How well do first-principles methods describe vacancy-ordered double perovskite Rb2PdI6?

Volume. Calculations give 41.66 Å³/atom with PET-OMat-S (machine-learned potential), 37.24 Å³/atom with WC, 39.69 Å³/atom with rev-vdW-DF2, 41.52 Å³/atom with PBE, 40.36 Å³/atom with r²SCAN, 38.3 Å³/atom with r²SCAN+rVV10, 38.46 Å³/atom with HSEsol, 47.28 Å³/atom with BLYP, 41.11 Å³/atom with MACE-MPA-0 (machine-learned potential) and 37.4 Å³/atom with PBEsol. Experiment gives 38.87 Å³/atom (diffraction).

Lattice constant a. Calculations give 11.04 Å with PBEsol and 11.33 Å with r²SCAN. In the lab it is 11.185 Å (diffraction).